When a (010) slab of BaMn₃(PO₄)₃ [Imma] (half a plane of O termination above half a plane of BaPO₂, half a plane of O and MnO₂) is calculated with r2SCAN, the outward relaxation of surface O atoms relative to the slab center is -0.19 Å. We ran r2SCAN on a (102) slab of HgBeSe₂ [I4̄2d] (Se termination above Hg₂Be₂Se₂) and found that its outward relaxation of surface Se atoms relative to the slab center is 0.14 Å. When a small electron polaron in zinc blende indium arsenide [F4̄3m] is calculated with r2SCAN+rVV10 (remark: no self-trapped carrier was found), the trapping energy E_trap is 0.00 eV. When a (112̄0) slab of Cd₄SeS₃ [R3m] (Cd₄SeS₃ termination above Cd₄SeS₃, from the bulk band edges) is calculated with HSE06, the valence band maximum below the vacuum level is 6.3 eV. We ran r2SCAN on a (001) slab of Cu₃Sn [I4/mmm] (half a plane of CuSn termination above 2 Cu) and found that its outward relaxation of surface Sn atoms relative to the slab center is -0.31 Å and its outward relaxation of surface Cu atoms relative to the slab center is -0.75 Å. When the Biᵢ defect in CaMg₂Bi₂ [P3̄m1] (at the allowed chemical potentials that minimize its formation energy) is calculated with r2SCAN+rVV10 with HSE06 band edges (remark: further charges may be stable), the formation energy for EF in the middle of the band gap is 2.78 eV. When a (012) slab of Cs₂AgCl₃ [Pnma] (Cs termination above AgCl₂, Cs and Cl, from the bulk band edges) is calculated with r2SCAN+rVV10, the valence band maximum below the vacuum level is 5.5 eV. We ran r2SCAN on the (101) surface of ThRhSi3 [I4mm] (ending in half a plane of Th over Si) and found that its WF is 3.2 eV. We ran r2SCAN+rVV10 on a (022̄1) slab of C₈H₂Mn₂O₆ [R3̄] (half a plane of O termination above O, half a plane of O, C, H, Mn, HO, Mn, HC, O, C, C₂O₂, 2 C, MnC, C, O, CO, 2 C, 2 C, CO, O, C, MnC, 2 C, C₂O₂, C, O, HC, Mn, HO, Mn, H, C, 2 O, O, O, 2 O and C) and found that its sphere-integrated magnetisation of the outermost manganese atoms is 3.85 μB. When the V_Si defect in Al₄SiO₈ [C2/m] is calculated with r2SCAN with HSE06 band edges (remark: further charges may be stable), the ZPL of the conduction-band-to-defect transition (initial charge state -3) is 2.29 eV, the lattice relaxation energy for electron capture by the -3 charge state is 1.32 eV, the mean phonon energy of the q → q − 1 electron-capture transition with q = -3 is 83 meV, the S (Huang–Rhys, lower bound) for e⁻ capture at q = -3 is 15.8, the configuration-coordinate crossing-point barrier for electron capture by the -3 charge state is 0.18 eV and the luminescence band maximum for radiative capture of an electron by the defect with charge -3 is 0.96 eV. We ran r2SCAN on the (20-1) surface of Ba2SnF8 [C2/m] (ending in F over F and Ba) and found that its energy of occupied surface states above the valence band maximum is 0.41 eV and its tensile surface stress τ averaged over in-plane directions is 0.3 N/m. We ran r2SCAN+rVV10 on the (10-1) surface of Er(OH)2Cl [P21/m] (ending in Cl (out of OCl) over Er, O (out of OCl) and H, from the bulk band edges) (remark: 4f levels left out) and found that its valence band maximum below the vacuum level is 8.9 eV. When the (001) surface of Hf2Ni3Rh3 [Pmmm] (ending in NiRh over HfNi and, on the other side, ending in HfNi over 2 Rh) is calculated with r2SCAN, the mean surface energy γ is 2.57 J m⁻² and the average isotropic surface stress (positive = tensile) is 1.6 N/m. When the V_O defect in auric oxide [Fdd2] (8a site at (0, 0, 0.06)) is calculated with HSE06, the charge-state transition level (0/−) referenced to the VBM is 1.83 eV and the charge-state transition level (0/−) under the CBM is 0.68 eV. We ran HSE06 on the V_Ti defect in anatase titanium dioxide (remark: the host may rearrange around v_Ti(0)) and found that its metastable charge-state transition level (0/−) referenced to the VBM is 2.06 eV and its metastable charge-state transition level (0/−) under the CBM is 1.59 eV. When S on Ga's site in GaPSeS3 [P1] (in the growth that favours it most) is calculated with r2SCAN with HSE06 band edges, the defect formation energy ΔHD,q (q = +3, EF = EV) is 1.54 eV, the defect formation energy ΔHD,q (q = +2, EF = EV) is 1.30 eV, the defect formation energy ΔHD,q (q = +1, EF = EV) is 1.51 eV, the defect formation energy ΔHD,q (q = 0, EF = EV) is 2.23 eV and the defect formation energy ΔHD,q (q = -1, EF = EV) is 3.47 eV. When the V_O defect in MgHgO₂ [R3̄m] (in equilibrium with the host's decomposition products) is calculated with r2SCAN with HSE06 band edges (remark: further charges may be stable), the defect formation energy ΔHD,q (q = +2, EF = EV) is 0.14 eV, the defect formation energy ΔHD,q (q = +1, EF = EV) is 0.17 eV and the defect formation energy ΔHD,q (q = 0, EF = EV) is 1.58 eV. When a dilute Mn solute in SrNiSn3 [I4mm] is calculated with r2SCAN (remark: it replaces Ni), the heat of solution ΔH_sol at the solubility limit is 0.62 eV, the volume change ΔV is 14.2 Å³ per solute atom and the impurity moment μ_imp is 3.7 μB. When the (112) surface of Sr2Au4GaSi3 [P-4m2] (ending in AuSi over Sr2Au2GaSi) is calculated with r2SCAN, the tensile surface stress τ averaged over in-plane directions is 0.8 N/m. When the Ho_Cd defect in CdPtGeO₅ [C2/c] is calculated with r2SCAN with HSE06 band edges (remark: further charges may be stable), the number of unpaired non-4f electrons (q = +1) is 0.00 and the number of unpaired non-4f electrons (q = 0) is 1. When a nearest-neighbor Mn_Ga–Ca_Ga pair in wurtzite gallium nitride is calculated with HSE06, the charge-state transition level (+/0) referenced to the VBM is 0.85 eV, the charge-state transition level (+/0) under the CBM is 2.35 eV, the charge-state transition level (0/−) referenced to the VBM is 1.35 eV, the charge-state transition level (0/−) under the CBM is 1.85 eV, the charge-state transition level (−/2−) referenced to the VBM is 2.42 eV and the charge-state transition level (−/2−) under the CBM is 0.77 eV. We ran r2SCAN on a (011̄2) slab of KIn₃Cr₂O₈(OH)₆ [R3̄m] (2 O termination above 2 H, KIn, 2 H, 2 O, O, 2 O, O and CrH and, on the other side, O termination above 2 O, O and Cr) and found that its mean surface energy γ is 0.56 J m⁻², its energy of occupied surface states above the valence band maximum is 0.80 eV and its average isotropic surface stress (positive = tensile) is 0.5 N/m. When the (112) surface of SrZnF4 [I41/a] (ending in F over 2 F, from the bulk band edges) is calculated with HSE06, the valence band maximum below the vacuum level is 10.2 eV. When xanthoconite silver thioarsenite is calculated with r2SCAN, the ΔEf is -0.2 eV atom⁻¹. In the lab, Ag3AsS3 (R3c) shows a formation enthalpy of -111 kJ/mol (by high-temperature calorimetry).